DFT results

Calculations on Ni$_{8}$AuAgSn$_{2}$ [P3m1, trigonal] with WC yield a calculated band gap of 0.0 eV. Calculations on InSbSSe2 [P3m1] with optB88-vdW yield a hole effective mass (harmonic mean over directions) of 0.512 m₀. With HSE06+D3(BJ), we obtain for VSn$_{4}$Te$_{10}$ [P$\bar{3}$m1, trigonal] (uniaxial strain ∥ [11$\bar{2}$0]: -1%) a calculated band gap of 0.0 eV. Calculations on Pd$_{3}$Ni$_{3}$GeSi$_{5}$ [P4mm, tetragonal] with HSEsol yield an atomic volume of 13 Å³ per atom. Calculations on wurtzite CdSe [P63mc] (-1.2% uniaxial strain along [1-100]) with hybrid DFT (HSE06) yield a calculated band gap of 1.5 eV. In experiments on unstrained CdSe (P63mc), the band gap is 1.74 eV (300 K). Calculations on SrYLuF8 [C2/m] with hybrid DFT (HSE06) yield a formation energy of -4.2 eV atom⁻¹. Calculations on Mg$_{2}$PbCl$_{6}$ [P$\bar{3}$1m, trigonal] (biaxially strained by +3% in the (0001) plane, cell otherwise fixed) with RS-DDH yield a calculated band gap of 6.2 eV. Calculations on YScGaN$_{3}$ [Imm2, orthorhombic] with LDA (VWN) yield a hole effective mass (harmonic mean over directions) of 0.599 m₀. Calculations on CuAg$_{5}$As$_{2}$S$_{8}$ [C2, monoclinic] with r2SCANh yield a calculated E$_{g}$^dir of 1.406 eV. Calculations on ZrTiTa2Nb4Ge4 [Pmm2] with SOGGA (remark: doubtful: it includes the strain energy of another functional's geometry) yield a formation energy of -0.5 eV atom⁻¹. With MACE-MPA-0 (machine-learned potential), we obtain for Mg3Sc2Co2 [C2/m] a formation energy of -0.1 eV atom⁻¹. With DFT (r2SCAN), we obtain for Mn$_{2}$Al$_{3}$Ga$_{3}$ [C222, orthorhombic] (+2.4% biaxial strain parallel to (001)) a magnetic moment per atom of 0.6 μB per atom. With DFT (LDA), we obtain for PdSe [P6$_{3}$/mmc, hexagonal] a near-Fermi-level density of states (DOS, window half-width ≈ 0.2 eV) of 0.473 states/eV per atom and a relative total energy (R$\bar{3}$m phase taken as zero) of -48.78 meV/atom. Calculations on C18H4Cl4As4S4 [P-1] with DD-RSH-CAM (remark: doubtful: the cells may differ in a second way, such as a distortion that only some of them made, so their differences needn't come from the stated change) yield a calculated E$_{g}$^dir of 2.447 eV. Calculations on CoCu [Amm2, orthorhombic] with MEAM (force field) (remark: without LO-TO splitting) yield a maximum zone-center phonon frequency (no LO-TO splitting) of 255 cm^-1. Calculations on cubic perovskite BaTiO$_{3}$ (-1.6% biaxial strain parallel to (001)) with GW (G₀W₀@PBE) yield a calculated band gap of 3.1 eV. When unstrained BaTiO3 (Pm-3m) is measured, the band gap is 3.41 eV (thermal gap from high-temperature equilibrium conductivity (above 600 C), conductivity minimum vs PO2). Calculations on Pt$_{3}$AgCu$_{4}$ [P2/m, monoclinic] with EAM (force field) yield an incompressibility of 165 GPa. With DFT (PBEsol), we obtain for MgCN$_{2}$ [R$\bar{3}$m, rhombohedral] (biaxially strained by -1.5% in the (11$\bar{2}$0) plane, cell otherwise fixed) a hole effective mass (harmonic mean over directions) of 1.160 m₀, a strain energy of 5.499 meV/atom and an average in-plane normal stress (+ tensile, − compressive) of -5.301 GPa. With DFT (PBEsol), we obtain for Cd$_{2}$Mg$_{6}$S$_{5}$Te$_{3}$ [P3m1, trigonal] a formation energy of -1.0 eV atom⁻¹. With DFT (r2SCAN), we obtain for FePt$_{6}$Pd [Pmm2, orthorhombic] (at the lattice parameters of FeCo$_{6}$Pd) a magnetic moment per atom of 0.6 μB per atom. Calculations on Ba$_{2}$Mg$_{4}$Au$_{2}$ZnCd [P4mm, tetragonal] with AM05 (remark: doubtful: it includes the strain energy of another functional's geometry) yield a formation energy of -0.4 eV atom⁻¹. Calculations on BeCd$_{3}$SeTe$_{3}$ [Cm, monoclinic] with hybrid DFT (HSE06) yield a calculated E$_{g}$^dir of 1.640 eV. Calculations on ReMo3S6Te2 [Imm2, orthorhombic] (-1.5% biaxial strain in the (010) plane) with rev-vdW-DF2 yield a near-Fermi-level density of states (DOS, window half-width ≈ 0.4 eV) of 0.259 states/eV per atom, a strain energy of 5.737 meV/atom and an average in-plane normal stress (+ tensile, − compressive) of -3.141 GPa. With LAK, we obtain for Na$_{2}$InGaTe$_{4}$ [Amm2, orthorhombic] a formation energy of -0.7 eV atom⁻¹. Calculations on Lu$_{2}$Ni$_{4}$InSi$_{3}$ [P$\bar{4}$m2, tetragonal] (at the lattice parameters of La$_{2}$Ni$_{4}$InSi$_{3}$) with DFT (r2SCAN) yield an avg. NN distance r$_{NN}$ of 2.518 angstrom and an average nearest-neighbor distance at the 17-coordinate Lu site of 3.207 angstrom. Calculations on WPd2Se6 [C2/m] with HSEsol yield a near-Fermi-level density of states (DOS, window half-width ≈ 0.2 eV) of 0.455 states/eV per atom. Calculations on 2H-BaNiO3 [P63/mmc] with TPSS yield an atomic volume of 13 Å³ per atom. In the lab, it shows a volume of 13.20 Å³/atom (diffraction). Calculations on BaPb2Ta2O8 [R3m] with LAK yield an electron effective mass m* of 1.03 m₀. With r2SCAN+D4, we obtain for POI$_{3}$ [Pmn2$_{1}$, orthorhombic] (remark: doubtful: it includes the strain energy of another functional's geometry) a formation energy of -0.7 eV atom⁻¹. With BEEF-vdW, we obtain for Cr$_{3}$In [Pm$\bar{3}$n, cubic] a softest optical mode frequency at q = 0 (negative if unstable) of 65.75 cm^-1. With r2SCAN+D3(BJ), we obtain for TaSeS [R3m, rhombohedral] (R3m chemical order, 30% hetero-pairs) a near-Fermi-level density of states (DOS, window half-width ≈ 0.4 eV) of 0.616 states/eV per atom and an E$_{rel}$ (reference: R3m ordering, 15% unlike pairs) of -1.127 meV/atom. Calculations on Gd$_{4}$PdO$_{7}$ [C2/m, monoclinic] with hybrid DFT (HSE06) yield a magnetic moment per atom of 2.3 μB per atom.